DFT results

Task: estimate the revPBE result for HfGeO4 (#88).
Answer: cell volume per atom 10.8 Å^3/atom
Measurements on it find a volume of 10.34 Å³/atom (diffraction).

Q: What does SevenNet-l3i5 (machine-learned potential) give for ZrTiSiGe (#6) (+1.6% uniaxial strain parallel to [010])?
A: The cell volume per atom is 17.2 Å^3/atom.

Task: estimate the PET-MAD-S 1.6+D3(BJ) (machine-learned potential) result for TiSiC2 (#186).
Answer: cell volume per atom 11.6 Å^3/atom

Q: What does rigid-ion Morse (force field) give for GeSi3O8 (#5)?
A: The cell volume per atom is 14.5 Å^3/atom.

Q: What does DFT-PBEsol give for GeSi5 (#44) (external pressure of 4 GPa)?
A: The cell volume per atom is 19.6 Å^3/atom.

Task: estimate the DFT-PBEsol result for PbTi2SiO8 (P3m1).
Answer: cell volume per atom 24.2 Å^3/atom

Q: What does DFT-PBE give for the Ca-Mg-Co-Al compound CaMgCo2Al8 (#65)?
A: The cell volume per atom is 17.8 Å^3/atom.

Q: What does EAM (force field) give for the Co-Pt-Ni compound CoPtNi (#44) (under biaxial strain of -1% in the (001) plane)?
A: The cell volume per atom is 11.9 Å^3/atom.

Task: estimate the DFT-PBEsol result for HfZrO4 (Pc) (-1.6% biaxial strain in the (001) plane).
Answer: cell volume per atom 10.9 Å^3/atom

Q: What does DFT (LDA) give for trigonal Se (P3221) (at 0.5 GPa)?
A: The cell volume per atom is 22.8 Å^3/atom.
In experiments on Se (P3221) at ambient pressure, the volume is 27.10 Å³/atom (diffraction).

Q: What does MACE-MPA-0 (machine-learned potential) give for TaNbC (P3m1) (P3m1 order with 30% unlike pairs)?
A: The cell volume per atom is 13.9 Å^3/atom.

Q: What does DFT-PBEsol give for the calcium silver germanide CaAgGe (#189) (under biaxial strain of +1.5% in the (0001) plane)?
A: The cell volume per atom is 21.1 Å^3/atom.

Q: What does EAM (force field) give for the Au-Ag-Cu-Al compound Au3Ag2Cu2Al2 (#156)?
A: The cell volume per atom is 16.1 Å^3/atom.

Q: What does DFT-PBEsol give for AgBSi (#194)?
A: The cell volume per atom is 13.7 Å^3/atom.

Q: What does PET-OMat-S (machine-learned potential) give for InAlPSb (P3m1)?
A: The cell volume per atom is 28.0 Å^3/atom.

Task: estimate the r²SCAN+SOC result for Li4ZrCO6 (#5) (external pressure of 16 GPa).
Answer: cell volume per atom 9.0 Å^3/atom

Task: estimate the DFT (LDA) result for VSeTe (#187) (ordering with P-6m2 symmetry, 30% of pairs unlike).
Answer: cell volume per atom 21.3 Å^3/atom

Q: What does DFT-PBEsol give for ZrSnSi2O8 (Immm)?
A: The cell volume per atom is 10.1 Å^3/atom.

Q: What does PBEsol+U give for the titanium aluminum nitride Ti3AlN (#221)?
A: The cell volume per atom is 14.1 Å^3/atom.

Task: estimate the PET-OMAD-S (machine-learned potential) result for HgZn4Se4Te (#44).
Answer: cell volume per atom 24.7 Å^3/atom

Q: What does DFT-PBEsol give for the Ru-Rh-Co-Al compound Ru4RhCoAl6 (#99) (under biaxial strain of +1.5% in the (001) plane)?
A: The cell volume per atom is 13.2 Å^3/atom.

Task: estimate the DFT-PBE result for the samarium vanadium nickel germanide Sm2V2Ni3Ge3 (#72).
Answer: cell volume per atom 17.2 Å^3/atom

Task: estimate the PET-OMAD-S+D3(BJ) (machine-learned potential) result for the tin nitride Sn3N4 (#220).
Answer: cell volume per atom 14.3 Å^3/atom

Task: estimate the DFT-PBEsol result for Li4MgGeO4 (#12).
Answer: cell volume per atom 9.3 Å^3/atom